r2SCAN gives Au4SbPBi2 (space group I-4) a volume per atom of 25 Å^3/atom.

PBEsol predicts that SrPbCu2As2 (space group P-3m1) has a volume per atom of 21 Å^3/atom.

non-SCC DFTB (tight binding) predicts that beta-cristobalite SiO2 (space group I-42d) has a volume per atom of 14 Å^3/atom. When SiO2 (P3221) is measured, the volume is 13.03 Å³/atom (diffraction).

HSE06+D3(BJ) predicts that ZrSnSe2Te2 (space group Pm) has a volume per atom of 27 Å^3/atom.

HISS predicts that Na2Ga2OSe3 (space group C2) has a volume per atom of 22 Å^3/atom.

r2SCAN gives Cu3O (space group P6322) a volume per atom of 11 Å^3/atom.

PBEsol gives ordered Sn0.5Ge0.25Si0.25 (space group P3m1) (+0.75% biaxial strain in the (11-20) plane) a volume per atom of 28 Å^3/atom.

MS-PBEl gives NiAlGe (space group F-43m) (+0.8% uniaxial strain along [110]) a volume per atom of 15 Å^3/atom.

PBEsol gives AlVO4 (space group F-43m) a volume per atom of 21 Å^3/atom.

PBEsol predicts that La3SnO (space group Pm-3m) (-1.6% biaxial strain in the (001) plane) has a volume per atom of 24 Å^3/atom.

PET-OMat-S (machine-learned potential) gives Sr2PtAu (space group Amm2) a volume per atom of 29 Å^3/atom.

HSE06 gives La2PtSi2Ge (space group Pmm2) a volume per atom of 22 Å^3/atom.

B3LYP predicts that SrInO6I (space group P312) has a volume per atom of 15 Å^3/atom.

PET-MAD-S 1.6 (machine-learned potential) gives Ga3B2NP4 (space group R3m) a volume per atom of 15 Å^3/atom.

r2SCAN predicts that ScGaAl2N4 (space group P3m1) (+1% uniaxial strain along [0001]) has a volume per atom of 12 Å^3/atom.

MACE-MPA-0 (machine-learned potential) predicts that AgAlSe2 (space group P3m1) (+1% uniaxial strain along [1-100]) has a volume per atom of 22 Å^3/atom. When unstrained AgAlSe2 (I-42d) is measured, the volume is 23.83 Å³/atom (diffraction).

MACE-MPA-0 (machine-learned potential) gives Mo2TiSi3 (space group Amm2) (-1.5% uniaxial strain along [010]) a volume per atom of 14 Å^3/atom.

r2SCAN predicts that Li5TaO5 (space group C2/m) has a volume per atom of 10 Å^3/atom.

rev-vdW-DF2 gives YAsTe (space group P4/nmm) (at 1.5 GPa) a volume per atom of 24 Å^3/atom.

MACE-MPA-0 (machine-learned potential) predicts that rhombohedral NiF3 (space group R-3c) has a volume per atom of 12 Å^3/atom.

rVV10 gives AlBiSe (space group P21/m) a volume per atom of 31 Å^3/atom.

mBEEF predicts that KY2F7 (space group Cmmm) has a volume per atom of 17 Å^3/atom.

r2SCAN-L gives BaAuIn3 (space group I4mm) a volume per atom of 28 Å^3/atom.

MACE-MPA-0 (machine-learned potential) gives ordered GaP0.2As0.8 (space group I-4) a volume per atom of 23 Å^3/atom.